DFT results

crystal & symmetry & system & method & remark & result & experiment \\
\hline
rutile stannic oxide & - & +0.75% strain applied along the [100] axis & DFT-r2SCAN & - & ΔE vs. the undeformed cell 0.240 meV per atom; uniaxial tensile stress (negative in compression) 1.038 GPa & - \\
tetragonal Al5 As2 P3 & I-4m2, no. 119 & - & PET-OMat-S (machine-learned potential) & - & formation energy from the elements -0.6 eV/atom & - \\
tetragonal Br1 Cs1 Ge1 I2 & P4/mmm, no. 123 & - & rev-vdW-DF2 & - & θD^el 162.3 K & - \\
SnTiSi2O8 & Cmmm & - & HSEsol & - & computed Eg (direct) 3.521 eV & - \\
monoclinic C3 Hf4 N3 Ti2 & Pm, no. 6 & - & TPSS & - & N(E) within ~0.4 eV of EF 0.269 states/eV per atom & - \\
rhombohedral Co1 Rh1 & R-3m, no. 166 & - & DFT-PBE & - & N(E) within ~0.2 eV of EF 1.482 states/eV per atom; ⟨vF⟩ 3.467 10⁵ m/s; spin polarisation in the vicinity of the Fermi level -31.96 %; maximum local spin moment 1.905 μ_B & - \\
cubic platinum monogermanide (PtGe) & F-43m, no. 216 & - & DFT-r2SCAN & doubtful: it includes the strain energy of another functional's geometry & formation energy from the elements -0.2 eV/atom & PtGe (Pnma): formation enthalpy -91 kJ/mol (by direct synthesis calorimetry) \\
rhombohedral Al1 Ga6 P7 & R3m, no. 160 & - & revPBE+D3(BJ) & - & cell volume per atom 20 A^3/atom & - \\
orthorhombic Ge2 N2 O1 & Cmc21, no. 36 & ε_biax = -1.2% in the (100) plane & SevenNet-l3i5 (machine-learned potential) & - & ΔE vs. the undeformed cell 2.310 meV per atom; mean in-plane normal stress in the tension-positive convention -2.160 GPa & - \\
monoclinic Al1 La2 Lu1 O6 & Pm, no. 6 & - & vdW-DF-C09 & doubtful: it includes the strain energy of another functional's geometry & formation energy from the elements -3.5 eV/atom & - \\
cubic perovskite lead hafnate & - & relaxed from Pm-3m & DFT-PBE & - & computed Eg (direct) 2.477 eV & PbHfO3 (perovskite, Pbam): band gap 3.4 eV (optical measurement) \\
CoPt2Ni & I-4m2 & - & WC & - & total magnetic moment per atom 0.8 Bohr magnetons per atom & - \\